First-principles data

## Hf2S4Br3Cl in P1
r2SCAN+D3(BJ) results
unit cell dimension a: 6.614 angstrom
b: 6.787 angstrom
cell length c: 7.124 angstrom
mass per unit volume: 4.965 g/cm³
average nearest-neighbor distance: 2.400 angstrom

## chalcopyrite CuBS2, +3% uniaxial strain along [001]
PBEsol results
unit cell dimension a: 4.899 angstrom
cell length c: 9.282 angstrom
mass per unit volume: 4.130 g/cm³
average nearest-neighbor distance: 2.022 angstrom
smallest first-neighbour distance of boron: 1.949 angstrom
longest B–X distance (X = first-shell neighbor): 1.949 angstrom
lab value: unstrained CuBS2 (I-42d): a = 5.044, c = 8.947 Å (powder X-ray diffraction)

## C15 TiCo2 in Fd-3m
r²SCAN results
unit cell dimension a: 6.578 angstrom
mass per unit volume: 7.735 g/cm³
average nearest-neighbor distance: 2.460 angstrom
smallest first-neighbour distance of cobalt: 2.326 angstrom
longest Co–X distance (X = first-shell neighbor): 2.326 angstrom
lab value: a = 6.692 Å (MgCu2 type (C15))

## W8NbMo in P-1, -4.5% biaxial strain in the (001) plane
r²SCAN results
unit cell dimension a: 5.035 angstrom
b: 5.036 angstrom
cell length c: 6.518 angstrom
mass per unit volume: 18.05 g/cm³
average nearest-neighbor distance: 2.632 angstrom
smallest first-neighbour distance of niobium: 2.642 angstrom

## ZnN6 in P21/c, +1% biaxial strain in the (100) plane
r2SCAN+D3(BJ) results
unit cell dimension a: 3.432 angstrom
b: 16.27 angstrom
cell length c: 7.383 angstrom
mass per unit volume: 2.597 g/cm³
average nearest-neighbor distance: 1.278 angstrom
smallest first-neighbour distance of zinc: 1.976 angstrom
lab value: ZnN6 (P21/c): a = 3.459, b = 16.261 Å (experimental cell quoted from ICSD 430428, on the paper's own axes)

## CaInSCl in R3m
r2SCAN+rVV10 results
unit cell dimension a: 3.977 angstrom
cell length c: 24.26 angstrom
mass per unit volume: 3.334 g/cm³
average nearest-neighbor distance: 2.797 angstrom
average distance from Cl to its 3 nearest neighbors: 2.742 angstrom

## K2IClF2 in I4mm
HSE06 results
unit cell dimension a: 3.932 angstrom
cell length c: 20.35 angstrom
mass per unit volume: 2.939 g/cm³
average nearest-neighbor distance: 2.475 angstrom
average distance from I to its 2 nearest neighbors: 2.369 angstrom

## Mo2CrS2Se4 in P3m1, -1% biaxial strain in the (0001) plane
r2SCAN+rVV10 results
remark: not the ground state; doubtful
unit cell dimension a: 3.192 angstrom
cell length c: 19.84 angstrom
mass per unit volume: 5.919 g/cm³
average nearest-neighbor distance: 2.446 angstrom
smallest first-neighbour distance of molybdenum: 2.506 angstrom
longest Mo–X distance (X = first-shell neighbor): 2.506 angstrom

## In2GaTe3 in P-3m1, +2% biaxial strain in the (0001) plane
r²SCAN results
unit cell dimension a: 4.408 angstrom
cell length c: 10.39 angstrom
mass per unit volume: 6.478 g/cm³
average nearest-neighbor distance: 3.065 angstrom
smallest first-neighbour distance of indium: 3.065 angstrom
longest In–X distance (X = first-shell neighbor): 3.126 angstrom

## Mo2IrSi3 in P4/mmm, +3% biaxial strain in the (110) plane
r²SCAN results
unit cell dimension a: 2.996 angstrom
cell length c: 9.286 angstrom
mass per unit volume: 9.348 g/cm³
average nearest-neighbor distance: 2.557 angstrom
smallest first-neighbour distance of iridium: 2.585 angstrom
longest Ir–X distance (X = first-shell neighbor): 2.693 angstrom

## In2BP3 in I-4m2, +1.5% uniaxial strain along [001]
r²SCAN results
unit cell dimension a: 3.752 angstrom
cell length c: 17.48 angstrom
mass per unit volume: 4.501 g/cm³
average nearest-neighbor distance: 2.321 angstrom
smallest first-neighbour distance of phosphorus: 2.151 angstrom
longest P–X distance (X = first-shell neighbor): 2.491 angstrom

## α-SrSiO3 in C2/c, +3.6% biaxial strain in the (001) plane
r²SCAN results
unit cell dimension a: 12.79 angstrom
b: 7.410 angstrom
cell length c: 10.66 angstrom
mass per unit volume: 3.501 g/cm³
average nearest-neighbor distance: 1.795 angstrom
smallest first-neighbour distance of silicon: 1.591 angstrom
lab value: SrSiO3 (C2/c): a = 12.305, b = 7.129, c = 10.861 Å (single crystal, single-crystal diffraction, on the paper's own axes); unstrained SrSiO3 (monoclinic, C2/c): density = 3.65 g/cm³

## CdZnSSe in R3m, -4.5% uniaxial strain along [0001]
r²SCAN results
unit cell dimension a: 4.108 angstrom
cell length c: 19.39 angstrom
mass per unit volume: 5.077 g/cm³
average nearest-neighbor distance: 2.438 angstrom
smallest first-neighbour distance of selenium: 2.408 angstrom
longest Se–X distance (X = first-shell neighbor): 2.576 angstrom

## TiRhCu2 in I4/mmm
r²SCAN results
unit cell dimension a: 3.570 angstrom
cell length c: 8.139 angstrom
mass per unit volume: 8.895 g/cm³
average nearest-neighbor distance: 2.524 angstrom

## SnSi3 in P-4m2
r²SCAN results
unit cell dimension a: 4.033 angstrom
cell length c: 5.751 angstrom
mass per unit volume: 3.603 g/cm³
average nearest-neighbor distance: 2.438 angstrom
smallest first-neighbour distance of tin: 2.562 angstrom
longest Sn–X distance (X = first-shell neighbor): 2.562 angstrom

## MgZn2O3 in P3m1, +1.5% biaxial strain in the (0001) plane
r²SCAN results
unit cell dimension a: 3.276 angstrom
cell length c: 7.787 angstrom
mass per unit volume: 4.660 g/cm³
average nearest-neighbor distance: 1.979 angstrom
smallest first-neighbour distance of oxygen: 1.976 angstrom
longest O–X distance (X = first-shell neighbor): 1.996 angstrom

## CsVOBrCl3 in P1, -1% biaxial strain in the (100) plane
r²SCAN results
unit cell dimension a: 5.487 angstrom
b: 6.233 angstrom
cell length c: 6.968 angstrom
mass per unit volume: 3.177 g/cm³
average nearest-neighbor distance: 2.268 angstrom
smallest first-neighbour distance of chlorine: 2.251 angstrom

## Hf2S3Te in Pm
r2SCAN+D3(BJ) results
unit cell dimension a: 6.303 angstrom
b: 3.711 angstrom
cell length c: 6.414 angstrom
mass per unit volume: 6.428 g/cm³
average nearest-neighbor distance: 2.591 angstrom
β angle of the conventional unit cell: 90.71 °

## Ga3AlPSb3 in Cm, +1% biaxial strain in the (010) plane
r²SCAN results
unit cell dimension a: 14.13 angstrom
b: 4.204 angstrom
cell length c: 7.387 angstrom
mass per unit volume: 4.861 g/cm³
average nearest-neighbor distance: 2.526 angstrom
smallest first-neighbour distance of gallium: 2.394 angstrom

## Co4Pt in I4/m
r²SCAN results
unit cell dimension a: 5.747 angstrom
cell length c: 3.598 angstrom
mass per unit volume: 12.04 g/cm³
average nearest-neighbor distance: 2.485 angstrom
average distance from Pt to its 12 nearest neighbors: 2.580 angstrom

## Ba2GeO4 in I4/mmm, +1% uniaxial strain along [001]
HSE06 results
unit cell dimension a: 3.972 angstrom
cell length c: 13.17 angstrom
mass per unit volume: 6.575 g/cm³
average nearest-neighbor distance: 2.148 angstrom
smallest first-neighbour distance of oxygen: 1.868 angstrom
longest O–X distance (X = first-shell neighbor): 1.986 angstrom
lab value: unstrained Ba2GeO4 (orthorhombic, Pnma): density = 5.71 g/cm³

## Sr3Ga2SnSi in Imm2
r²SCAN results
unit cell dimension a: 4.315 angstrom
b: 4.860 angstrom
cell length c: 19.33 angstrom
mass per unit volume: 4.499 g/cm³
average nearest-neighbor distance: 2.880 angstrom
smallest first-neighbour distance of tin: 2.665 angstrom

## Ta2MnFeRu4 in I4/mmm
r²SCAN results
unit cell dimension a: 6.091 angstrom
cell length c: 6.303 angstrom
mass per unit volume: 12.46 g/cm³
average nearest-neighbor distance: 2.668 angstrom

## AgHg2GaTe4 in I-42m, +2.4% biaxial strain in the (001) plane
r²SCAN results
unit cell dimension a: 6.618 angstrom
cell length c: 12.23 angstrom
mass per unit volume: 6.750 g/cm³
average nearest-neighbor distance: 2.726 angstrom
smallest first-neighbour distance of tellurium: 2.654 angstrom
longest Te–X distance (X = first-shell neighbor): 2.853 angstrom